DFT results

Crystal; Space group; Case; Functional; Remark; Result; experiment
ordered CoGeS0.5Te1.5; R3m, #160; -; DFT-r2SCAN; -; lowest optical phonon at the zone centre (negative if imaginary) 18.30 cm⁻¹; -
ScIr2CuB2; Cmmm, #65; -; r²SCAN+D3(BJ)-ATM; -; volume 12 Å³/atom; -
ordered Mg0.5Zn0.5O; R3m, #160; biaxial ε_∥ = -1%, (0001) plane; PET-MAD-S 1.6 (machine-learned potential); -; "energy relative to the unstrained cell 1.812 meV/atom; mean in-plane stress, positive in tension -2.589 GPa"; -
MgHg5Se4Te2; P3m1, #156; in the MgCd5Se4Te2 lattice; DFT-PBEsol; without LO-TO splitting; highest zone-center phonon frequency 260 cm-1; -
ordered Ge0.5Sn0.5S; C2/m, #12; -; DFT-HSE06; -; formation energy -0.2 eV/atom; -
TiCu2; P6/mmm, #191; -; PBEsol+DMFT; -; "largest lasting moment of a d shell in the paramagnet 0.182 μB; largest instantaneous moment of a d shell 1.671 μB; mass enhancement of the quasiparticles 1.168"; -
In4GaAs5; Imm2; -; PET-OMAD-S+D3(BJ) (machine-learned potential); -; "shear modulus (Hill average) 26.53 GPa; Young's modulus (Hill average) 69.41 GPa; Poisson's ratio (Hill average) 0.308; Vickers hardness (empirical estimate) 4.005 GPa; longitudinal speed of sound in a polycrystal 4.090 km/s; transverse speed of sound in a polycrystal 2.153 km/s"; -
ordered BBr0.5I2.5; Pm, #6; -; PET-OMat-S+D3(BJ) (machine-learned potential); -; "shear modulus (Hill average) 4.37 GPa; Young's modulus (Hill average) 10.59 GPa; Poisson's ratio (Hill average) 0.211"; -
Ta5V; Cmmm, #65; -; HISS; -; volume 17 Å³/atom; -
PbAl2HfSe6; R-3, #148; -; DFT-PBEsol; -; "mean electronic relative permittivity 9.702; long-wavelength refractive index (mean over directions) 3.115"; -
La4CSeS2; P2/m, #10; in the Y4CSeS2 lattice; HISS; -; density of states within about 0.2 eV of the Fermi level 0.224 states/eV per atom; -
Ti4N4At3Br; Fmm2; on the lattice of Hf4N4At3Br; rVV10; -; lowest optical phonon at the zone centre (negative if imaginary) 35.59 cm⁻¹; -
Ba2ZnSeO6; Fm-3m, #225; -; DFT-HSE06; -; volume 13 Å³/atom; -
LiCuS; P-6m2, #187; -; DFT-PBEsol; without LO-TO splitting; highest zone-center phonon frequency 314 cm-1; -
Ga2Hf2O7; C2/m, #12; -; DFT-r2SCAN; -; hole mass (harmonic mean over directions) 1.753 m_e; -
WVSiGe; Pmm2, #25; -; DFT-PBEsol; -; elastic Debye temperature 343.0 K; -
ordered TiTa0.5Nb0.5C2; P4mm, #99; -; PBEsol+DMFT; -; "largest lasting moment of a d shell in the paramagnet 0.052 μB; largest instantaneous moment of a d shell 1.647 μB; mass enhancement of the quasiparticles 1.054"; -
LaSbO4; I41/a, #88; -; r²SCAN+D3(BJ); without LO-TO splitting; highest zone-center phonon frequency 743 cm-1; -
ZrTiAs; I4/mmm, #139; at 10 GPa; rMS-RPBEl; -; density of states within about 0.2 eV of the Fermi level 0.483 states/eV per atom; -
La3ScO6; R-3; -; DFT-PBEsol; -; volume 16 Å³/atom; -
SrPbSn2O6; Imm2, #44; -; DFT-HSE06; -; theoretical smallest direct gap 3.754 eV; -
RuNO2F6; Cmmm, #65; -; SevenNet-0+D3(BJ) (machine-learned potential); doubtful: it relaxed to a cell whose proportions differ from the given one's by over 8%; volume 14 Å³/atom; -
tetradymite Bi2Te2S; -; -; BEEF-vdW; -; volume 34 Å³/atom; volume = 32.48 Å³/atom (diffraction)
SnPtO4; I41md; -; DFT-r2SCAN; -; lowest optical phonon at the zone centre (negative if imaginary) 49.63 cm⁻¹; -
La3Ag2Al; P-3m1; -; DFT-r2SCAN; -; "density of states within about 0.2 eV of the Fermi level 0.938 states/eV per atom; Drude plasma energy (mean over directions) 2.756 eV; Drude plasma energy (in the basal plane) 2.732 eV; Drude plasma energy (along c) 2.802 eV; resistivity times mean free path, ρλ (mean over directions) 22.17 10⁻¹⁶ Ω m²; resistivity times mean free path, ρλ (in the basal plane) 22.89 10⁻¹⁶ Ω m²"; -
SrBaAsCl; R3m, #160; -; PET-OMat-S (machine-learned potential); without LO-TO splitting; highest zone-center phonon frequency 154 cm-1; -
Sc4RhIn; P4/mmm, #123; -; DFT-PBEsol; -; formation energy -0.5 eV/atom; -
GaN; -; -; OFR2; -; theoretical band gap 1.9 eV; band gap = 3.5 eV (wurtzite, 300 K)
Al2SeSCl2; P-1, #2; -; HISS; doubtful: it includes the strain energy of another functional's geometry; energy of mixing from AlSCl and AlSeCl in the C2/m structure 0.398 meV/atom; -
Si2CGe; I-42d, #122; -; PBEsol on HSE06 bands + spin-orbit coupling; -; "electron mobility at 300 K (mean over directions) 1942 cm²/(V s); electron mobility at 300 K (in the basal plane) 2736 cm²/(V s); electron mobility at 300 K (along c) 355.6 cm²/(V s); hole mobility at 300 K (mean over directions) 70.08 cm²/(V s); hole mobility at 300 K (in the basal plane) 69.89 cm²/(V s); hole mobility at 300 K (along c) 70.46 cm²/(V s)"; -
CdSiF6; R-3; -2% biaxial strain in the (10-10) plane; DFT-HSE06; without LO-TO splitting; highest zone-center phonon frequency 715 cm-1; -
Pt5Ag; Cmmm, #65; in the Pt5Cu lattice; DFT-HSE06; -; theoretical band gap 0.0 eV; -